r²SCAN shifted to the HSE06 gap with spin–orbit coupling predicts that BGO (BGO) has a RI (long-wavelength limit) of 2.04, an ε_inf of 4.18, a RI at 589 nm of 2.11, a V-number of 24, an E_onset (direct absorption, α = 1/μm) of 4.54 eV and a calculated blueshift of the absorption onset from the bandgap of 0.05 eV. When Bi4Ge3O12 (I-43d) is measured, the refractive index is 2.2 and the electronic permittivity is 4.335 (cubic eulytite, single crystal, 300 K, IR reflectivity). r²SCAN+U shifted to the HSE06 gap gives the zinc chromium vanadium oxide ZnCr₂VO₆ [P1] a RI (long-wavelength limit) of 2.30, an ε_inf of 5.28, a RI at 589 nm of 2.41, a long-wavelength birefringence of 0.119, a birefringence Δn at 589 nm of 0.143 and an E_onset (direct absorption, α = 1/μm) of 2.64 eV. r²SCAN shifted to the HSE06 gap gives strontium copper tungstate [C2/m] a RI (long-wavelength limit) of 2.08, an ε_inf of 4.33, a RI at 589 nm of 2.14, a long-wavelength birefringence of 0.135, a birefringence Δn at 589 nm of 0.165 and a V-number of 26. r²SCAN shifted to the HSE06 gap predicts that Li6NIBr2 [C2/m] has a RI (long-wavelength limit) of 1.84, an ε_inf of 3.40, a RI at 589 nm of 1.90, a long-wavelength birefringence of 0.042, a birefringence Δn at 589 nm of 0.047 and a V-number of 19. r²SCAN shifted to the HSE06 gap predicts that Rb4CuZn3F12 [I4/mmm] has a RI (long-wavelength limit) of 1.50, an ε_inf of 2.25, a RI at 589 nm of 1.51, a long-wavelength birefringence of 0.012, a birefringence Δn at 589 nm of 0.013 and a V-number of 84. r²SCAN+rVV10 shifted to the HSE06 gap predicts that Cs2LiLuAs2 [Ibam] has a RI (long-wavelength limit) of 2.48, an ε_inf of 6.16, a RI at 589 nm of 2.84, a long-wavelength birefringence of 0.128, a birefringence Δn at 589 nm of 0.233 and an E_onset (direct absorption, α = 1/μm) of 2.37 eV. r²SCAN+rVV10 shifted to the HSE06 gap gives C₁₈H₂₀N₂O₆S₂ [C2] a RI (long-wavelength limit) of 1.71, an ε_inf of 2.93, a RI at 589 nm of 1.74, a long-wavelength birefringence of 0.154, a birefringence Δn at 589 nm of 0.171 and a V-number of 38. r²SCAN+rVV10 shifted to the HSE06 gap gives CdGa₄Sb₄Se [R3m] a RI (long-wavelength limit) of 3.49, an ε_inf of 12.2, a RI at 589 nm of 4.42, a long-wavelength birefringence of 0.082, a birefringence Δn at 589 nm of 0.217 and an E_onset (direct absorption, α = 1/μm) of 0.96 eV. r²SCAN shifted to the HSE06 gap gives Ba3Cu3Sc3InO12 [I222] a RI (long-wavelength limit) of 2.02, an ε_inf of 4.10, a RI at 589 nm of 2.08, a long-wavelength birefringence of 0.007, a birefringence Δn at 589 nm of 0.004 and a V-number of 25. r²SCAN+rVV10 shifted to the HSE06 gap predicts that GeTeCl [P-1] has a RI (long-wavelength limit) of 3.48, an ε_inf of 12.1, a RI at 589 nm of 2.75, a long-wavelength birefringence of 1.855, a birefringence Δn at 589 nm of 0.568 and an E_onset (direct absorption, α = 1/μm) of 1.03 eV. r²SCAN shifted to the HSE06 gap predicts that RhAsS [P2₁3] has a RI (long-wavelength limit) of 3.88, an ε_inf of 15.1, a RI at 589 nm of 4.87, an E_onset (direct absorption, α = 1/μm) of 2.25 eV, a calculated blueshift of the absorption onset from the bandgap of 0.33 eV and an E_onset (direct absorption, α = 10/μm) of 2.42 eV. r²SCAN shifted to the HSE06 gap predicts that Cs2RbAsO4 [Imm2] has a RI (long-wavelength limit) of 1.64, an ε_inf of 2.69, a RI at 589 nm of 1.66, a long-wavelength birefringence of 0.014, a birefringence Δn at 589 nm of 0.016 and a V-number of 48.